| Formula | Symmetry | Case | Functional | Remark | Result | observed |
|---|---|---|---|---|---|---|
| rhombohedral BiFeO3 | R3c | Pb substituting for Bi, 1 in 6 | WC | - | calculated maximum bandgap in the neighbourhood of the Fermi energy 0.359 eV; calculated HOMO-LUMO energy gap ΔE_HL 0.000 eV | - |
| ordered PbS0.6Se0.4 | C2/m | neutral native S interstitial (S_i), 30-atom host supercell | HSE06@PBE | - | calculated maximum bandgap in the neighbourhood of the Fermi energy 0.905 eV; calculated HOMO-LUMO energy gap ΔE_HL 0.905 eV | - |
| ordered TiSTe0.25Se0.75 | - | Cl on the Se site (ClSe) in a sheet, on 1 of 9 sublattice sites | GFN1-xTB (tight binding) | - | calculated maximum bandgap in the neighbourhood of the Fermi energy 0.209 eV; calculated HOMO-LUMO energy gap ΔE_HL 0.000 eV | - |
| ordered Mg0.5Zn0.5O | Cm | neutral vacancy on the Mg sublattice (VMg) (site 2 of 3), 36-atom host supercell | vdW-DF-C09 | - | calculated maximum bandgap in the neighbourhood of the Fermi energy 1.921 eV; calculated HOMO-LUMO energy gap ΔE_HL 0.000 eV | Mg0.5Zn0.5O (alloy): band gap = 4.5 eV (film, metastable solid solution) |
| Si2C3 | I-4m2 | neutral vacancy on the C sublattice (VC) (site 4 of 4), 50-atom host supercell | PBEsol+D3 | - | calculated maximum bandgap in the neighbourhood of the Fermi energy 0.683 eV; calculated HOMO-LUMO energy gap ΔE_HL 0.683 eV | - |
| Cs2O | R-3m | neutral vacancy on the Cs sublattice (VCs), 36-atom host supercell | WC | - | calculated maximum bandgap in the neighbourhood of the Fermi energy 0.795 eV; calculated HOMO-LUMO energy gap ΔE_HL 0.000 eV | undoped Cs2O (R-3m): band gap = 1.65 eV (powder, 4.2 K, optical absorption) |
| NaCu7O4 | C2/m | neutral O vacancy (3-fold site), 24-atom cell | HSE03 | - | calculated maximum bandgap in the neighbourhood of the Fermi energy 1.885 eV; calculated HOMO-LUMO energy gap ΔE_HL 1.885 eV | - |
| Al3As2Sb | Cm | - | PBE | - | calculated maximum bandgap in the neighbourhood of the Fermi energy 1.115 eV; calculated HOMO-LUMO energy gap ΔE_HL 1.115 eV | - |
| ordered In0.375Ga0.25Al0.375N | P3m1 | - | r2SCAN | - | calculated maximum bandgap in the neighbourhood of the Fermi energy 0.830 eV; calculated HOMO-LUMO energy gap ΔE_HL 0.830 eV | - |
| In6P5Sb | P1 | - | PBE0+D4 | doubtful: the step to a band edge, which was taken from another method's bands, may not hold here | calculated maximum bandgap in the neighbourhood of the Fermi energy 1.189 eV; calculated HOMO-LUMO energy gap ΔE_HL 1.189 eV | In6P5Sb (alloy, F-43m): band gap = 1.03 eV (film, 10 K, fit to optical absorption spectrum) |
| Mg4GeSiO8 | P3m1 | neutral O vacancy (site 4 of 4), 28-atom cell | HSE06@PBE | - | calculated maximum bandgap in the neighbourhood of the Fermi energy 4.092 eV; calculated HOMO-LUMO energy gap ΔE_HL 4.092 eV | - |
| BeZn3S4 | P3m1 | Cl substituting for S (site 2 of 4), 1 in 16 | r2SCAN | doubtful: the cell, or its vacuum, may be too small for this result | calculated maximum bandgap in the neighbourhood of the Fermi energy 1.980 eV | - |
| ordered Ga0.5Al0.5Se0.5S0.5 | P3m1 | Ge on the Ga site (GeGa) (next to 1 Ga and 3 S), on 1 of 8 sublattice sites | HSE06 | - | calculated maximum bandgap in the neighbourhood of the Fermi energy 0.702 eV; calculated HOMO-LUMO energy gap ΔE_HL 0.000 eV | - |
| monoclinic NaOH | P21/m | - | r2SCAN | - | calculated maximum bandgap in the neighbourhood of the Fermi energy 3.705 eV; calculated HOMO-LUMO energy gap ΔE_HL 3.705 eV | - |
| ScInGa2O6 | P-3m1 | Al substituting for Ga, 1 in 6 | HSE03 | - | calculated maximum bandgap in the neighbourhood of the Fermi energy 3.684 eV; calculated HOMO-LUMO energy gap ΔE_HL 3.684 eV | - |
| Al7P6As | Cm | neutral vacancy on the Al sublattice (VAl) (site 3 of 7), 42-atom host supercell | HSE06 | - | calculated maximum bandgap in the neighbourhood of the Fermi energy 1.043 eV; calculated HOMO-LUMO energy gap ΔE_HL 0.460 eV; largest atomic spin magnetic moment 0.278 Bohr magnetons | - |